First-principles data

rutile titanium dioxide | SevenNet-0 (machine-learned potential) | V/N: 10.7 Å³ per atom; vs experiment: volume 10.39 Å³/atom (300 K, diffraction)
ordered AlSb0.25As0.75 [P-43m, no. 215] | PBE+D3(BJ) | orientationally averaged effective hole mass (harmonic average): 0.191 m0
ZrSi3C2Ge2 [R3m, no. 160] | LDA | E_f: 0.09 eV/atom
AgInSn2 [P-6m2, no. 187], -3% uniaxial strain along [11-20] | LDA+SOC | near-Fermi-level density of states (DOS, window half-width ≈ 0.2 eV): 0.460 states/eV per atom